First-principles data

crystal; space group; method; result; expt.
RbTc3Br10; C2/m; r2SCAN+rVV10; calculated least direct gap 0.90 eV; -
MnSe; Amm2; HSE06; calculated least direct gap 2.28 eV; MnSe (F-43m): band gap 3.4 eV (film)
CaCl2·6H2O; P321; r2SCAN+rVV10; "hole mass (in the ab plane) 26 m_e; hole mass (along c) 0.86 m_e"; -
C16H13FN2O6; P2_1; HSE06; calculated band gap 4.5 eV; -
C7H7NO6Sr; P-1; r2SCAN+rVV10; calculated least direct gap 3.74 eV; -
YbPt3Ga2; P6/mmm; r2SCAN; "electrons per atom (filled shells, Yb 5d) 1.7; band centre from the Fermi level (filled shells, Yb 5d) -4.21 eV; electrons per atom (filled shells, Yb 4f) 13.8; band centre from the Fermi level (filled shells, Yb 4f) -0.31 eV; electrons per atom (filled shells, Pt 5d) 9.0; band centre from the Fermi level (filled shells, Pt 5d) -3.83 eV"; -
Tl2Hg3S4; C2/c; r2SCAN+rVV10; calculated least direct gap with spin-orbit coupling 1.85 eV; -
MnPd9Sb2; P4/mmm; r2SCAN; sizes of spin moments (with spin-orbit coupling, Mn) 4.27 μB; -
ScIr2O6; P-31m; r2SCAN; "field gradient Vzz (Sc) -0.63 ×10²¹ V/m²; field gradient's asymmetry (Sc) 0.00; quadrupole coupling size (Sc) 3.35 MHz; highest NQR line (Sc) 0.718 MHz; field gradient Vzz (O) -7.30 ×10²¹ V/m²; field gradient's asymmetry (O) 0.47"; -
BaGa2GeS6; C2/c; r2SCAN; r2SCAN gap without the coupling 2.46 eV; BaGa2GeS6 (trigonal, R3): band gap 3.26 eV
YScS2; R-3m; r2SCAN; "electrons per atom (filled shells, Y 4d) 2.2; electrons per atom (filled shells, Sc 3d) 2.0; band centre from the Fermi level (filled shells, Sc 3d) -3.48 eV; electrons per atom (filled shells, S 3p) 4.7; band centre from the Fermi level (filled shells, S 3p) -5.62 eV"; -
FrNa2NbS4; I-42m; r2SCAN+rVV10; formation energy -1.3 eV per atom; -